Calculated properties

hexagonal SbVSe₄ in P6̄m2 / SCAN / total magnetic moment per atom: 0.17 μ_B/atom
LuCuCr3O8 in P3m1 / PBE+U / total magnetic moment per atom: 0.46 μ_B/atom
hcp Co in P6₃/mmc / r2SCAN meta-GGA / total magnetic moment per atom: 1.73 μ_B/atom [experiment: saturation moment per atom 1.72 μB (single crystal, Magnetization curves down to 2.4 K)]
rhombohedral TaNbCo₄ in R3̄m, under uniaxial strain of -1% in the [11̄00] direction / GGA-PBEsol / total magnetic moment per atom: 0.05 μ_B/atom